Simulation summary

crystal  space group  system  theory  remark  heat of formation [eV per atom]  measured
MnFeNi  I4mm, No. 107  -  GGA-PBEsol  doubtful  0.01  -
TaNbAsP  Cm, No. 8  -  LDA  -  -0.89  -
CaMg4Hf  P-6m2  -  MACE-MPA-0 (machine-learned potential)  -  0.10  -
SnGeBi₄Se₈  Cm, No. 8  atomically thin sheet, 1L  MACE-MPA-0+D3(BJ) (machine-learned potential)  -  -0.36  -
As2SeS2  -  sheet  r²SCAN  doubtful: it includes the strain energy of another functional's geometry  -0.13  -
HfTiO₄  P4̄2₁m, No. 113  -  SevenNet-l3i5 (machine-learned potential)  -  -3.26  HfTiO4 (orthorhombic alpha-PbO2 type, disordered, Pbcn): formation enthalpy = -2034 kJ/mol (powder, 298 K, oxide-melt solution calorimetry with tabulated oxide enthalpies)
TaSiC₂  P3m1, No. 156  -  optB88-vdW  doubtful: it includes the strain energy of another functional's geometry  -0.09  -
Sn₅S₉Se  Cm, No. 8  atomically thin sheet, 1L  PBE+D3(BJ)  -  -0.43  -
ScGaP₂O₈  P4̄, No. 81  -  GGA-PBEsol  -  -2.51  -
PbCdTe2  R-3m  -  GGA-PBEsol  -  -0.31  -
InAlO₃  R32, No. 155  -  RPBE  doubtful: it includes the strain energy of another functional's geometry  -1.97  -
ScInAlGaO6  R3  -  r²SCAN  doubtful: it includes the strain energy of another functional's geometry  -2.71  -
GeSc₂S₄  I4̄m2, No. 119  -  GGA-PBE  -  -1.34  -
SnSi₂Ge₃  Cmc2₁, No. 36  -  PET-MAD-S 1.6 (machine-learned potential)  -  0.04  -
AlInPAs  I2₁2₁2₁, No. 24  -  PBE+D4  doubtful: it includes the strain energy of another functional's geometry  -0.33  -
NbS  P-6m2  -  MS2  doubtful: it includes the strain energy of another functional's geometry  -0.99  -
Ta₂O₅  Cmmm, No. 65  -  MACE-MPA-0+D3(BJ) (machine-learned potential)  -  -3.02  Ta2O5 (phase not stated): formation enthalpy = -2100 kJ/mol (298 K)
Sc₂Sb₂Se₂STe₃  -  atomically thin sheet  PET-OMat-S (machine-learned potential)  -  -0.81  -
CuZnSe₂  R3m, No. 160  -  PW91  doubtful: it includes the strain energy of another functional's geometry  -0.39  -
La₃Y₃Ta₂O₁₄  Pm, No. 6  -  LDA  doubtful: it includes the strain energy of another functional's geometry  -3.76  -
In₉Ga₃Se₆TeS₅  P31m, No. 157  -  PET-OMat-S (machine-learned potential)  doubtful: it includes the strain energy of another functional's geometry  -0.50  -
Al2CTe  R3m  -  GGA-PBEsol  -  0.07  -
SrCaHf₂O₄F₄  Pm, No. 6  -  SevenNet-l3i5 (machine-learned potential)  -  -3.58  -
In₄As₃N  P4̄3m, No. 215  -  PET-MAD-S 1.6 (machine-learned potential)  -  -0.19  -
ZnSb₂  Pa3̄, No. 205  -  LDA  -  0.12  -
HfMoCN  P3m1, No. 156  -  r²SCAN  -  -0.70  -
Hf₃WAl₂C₂  P3m1, No. 156  -  revPBE  doubtful: it includes the strain energy of another functional's geometry  -0.55  -
Nb3S2O2  Pm  -  SevenNet-l3i5 (machine-learned potential)  -  -1.45  -
delta-GaSe  -  atomically thin sheet, 1L  PBE+D4  -  -0.48  -
MoSSe  P3̄m1, No. 164  -  SCAN  doubtful: it includes the strain energy of another functional's geometry  -0.80  -
WTe2  Pmn21  sheet, 1 layer  PET-OMAD-S (machine-learned potential)  doubtful: it includes the strain energy of another functional's geometry  -0.06  -
In5GaTe6  -  sheet  SCAN  doubtful: it includes the strain energy of another functional's geometry  -0.37  -